## Ni₃Fe (Pmmm)
EAM (force field) results
volume per atom: 10.5 Å³ per atom
measured: Ni3Fe (Pm-3m): volume = 11.14 Å³/atom (diffraction)

## Cu₂ZnSiS₃Te (Cm), ordering with Cm symmetry, 50% of pairs unlike
GW (G₀W₀@PBEsol) results
theoretical E_gap: 1.54 eV

## HfSSe (P6₃mc)
SCAN+rVV10 results
CBM effective mass: 0.56 m0

## CuSnSb₂ (I4̄2d), pressure: 1.5 GPa
WC results
N(E) within ~0.2 eV of EF: 0.509 states/eV per atom